Calculated properties

crystal	symmetry	case	theory	result	measured
2H-CuAlO2	P63/mmc	-	HSE06 hybrid DFT	theoretical least direct gap 3.94 eV	-
BaFe2O4	P6322	-	r²SCAN+U	energy of formation -2.14 eV per atom	-
Sr4FeO5	P21/m	-	r²SCAN+U	net moment 0.00 μB per atom	-
murashkoite (iron monophosphide)	-	NM calculation	r2SCAN meta-GGA	density 6.52 g/cm³; cohesive energy 4.40 eV/atom; states at Fermi level 0.859 per eV per atom	FeP (orthorhombic, Pnma): density 6.07 g/cm³
copper cobalt tin sulfide (Cu2CoSnS4)	I-42m	-	DFT (PBE)	largest atomic moment 1.95 μB; magnetisation 0.00 T; size of the spin polarisation at Fermi level 0.0 %; lead of parallel spins over the best other order -49 meV per magnetic atom	-
iridium diphosphide (IrP2)	P21/c	element: Ir	PBEsol+U+V (U and V by linear response)	largest moment of an atom by PBEsol+U+V 0.00 μB	-
KMgAlF6	P4/nmm	-	HSE06 hybrid DFT	theoretical least direct gap 8.41 eV	-
PdIn	P213	-	r2SCAN meta-GGA	net moment 0.00 μB per atom	-
potassium tetrafluoromanganate(III) (KMnF4)	P21/c	-	r²SCAN+U	energy of formation -2.95 eV per atom	-
RbNaAu2Te2	Pmma	-	r²SCAN+rVV10	volume 31.4 Å³ per atom	-
magnesium scandium selenide spinel	-	-	r2SCAN meta-GGA	energy of formation -1.83 eV per atom	-
LiLaSb	F-43m	-	r2SCAN meta-GGA	volume 25.9 Å³ per atom	-
tetragonal Na3SbS4	P-421c	-	DFT (PBE)	volume 24.1 Å³ per atom	volume 23.39 Å³/atom (diffraction)
sulfur dibromide (SBr2)	P-1	-	r²SCAN+D4	volume 32.2 Å³ per atom	-
CsSnAs	P63mc	-	r²SCAN with spin-orbit coupling	spin splitting at the valence edge in r2SCAN 81 meV; Rashba coefficient of the valence edge in r2SCAN 0.81 eV Å; share of the valence edge's spins on one axis in r2SCAN 50 %; overall share of the valence edge's spins on one axis in r2SCAN 50 %; spin splitting at the conduction edge in r2SCAN 33 meV	-
copper iron sulfide (CuFeS2)	Fmm2	-	r2SCAN meta-GGA	net moment 0.00 μB per atom	-
SrAgGe	P63/mmc	-	r2SCAN meta-GGA	bulk modulus 50 GPa	-
K2NiF4-type Rb2MgF4	I4/mmm	-	HSE06 hybrid DFT	theoretical least direct gap 8.75 eV	-
ZnPdF6	P21/c	-	r²SCAN+rVV10	density 4.74 g/cm³; energy above competing phases 49 meV/atom; cohesive energy 3.31 eV/atom	ZnPdF6 (LiSbF6 type, R-3): density 4.9 g/cm³ (X-ray)
KPt2Te3	R-3m	-	r2SCAN meta-GGA	volume 30.4 Å³ per atom	-
Li3HoO3	R-3c	-	r2SCAN meta-GGA	density 5.43 g/cm³	-
CoCr2Se4	Fd-3m	-	r2SCAN meta-GGA	volume 20.4 Å³ per atom	-
Cu2HgCl4	I-42m	-	HSE06 hybrid DFT	theoretical band gap 1.52 eV	-
RbEuGdF6	P-6	-	DFT (PBE)	volume 15.4 Å³ per atom	-
RhPd3Zn4	Im-3m	-	r2SCAN meta-GGA	net moment 0.00 μB per atom	-
YNi2P2	I4/mmm	-	r2SCAN meta-GGA	density 6.40 g/cm³; energy above competing phases -9 meV/atom; cohesive energy 5.13 eV/atom; states at Fermi level 0.30 per eV per atom	-
lithium indium oxide (LiInO2)	R-3m	-	r²SCAN+U	net moment 0.00 μB per atom	-
Li2AlGe	Fm-3m	-	r2SCAN meta-GGA	volume 15.1 Å³ per atom	-
Ta3Mn3B2C	P-62m	-	DFT (PBE)	shear modulus 188 GPa; Young's modulus 466 GPa	-
chalcopyrite silver indium telluride	-	-	r²SCAN+rVV10	density 5.93 g/cm³; energy above competing phases -20 meV/atom; cohesive energy 3.03 eV/atom	density 6.12 g/cm³ (chalcopyrite, X-ray), cohesive energy 2.68 eV per atom (heat of atomization)
Lu3Cu4Si4	Immm	-	r2SCAN meta-GGA	energy of formation -0.66 eV per atom	-
BaSrS4	C2	-	HSE06 hybrid DFT	theoretical band gap 2.58 eV	-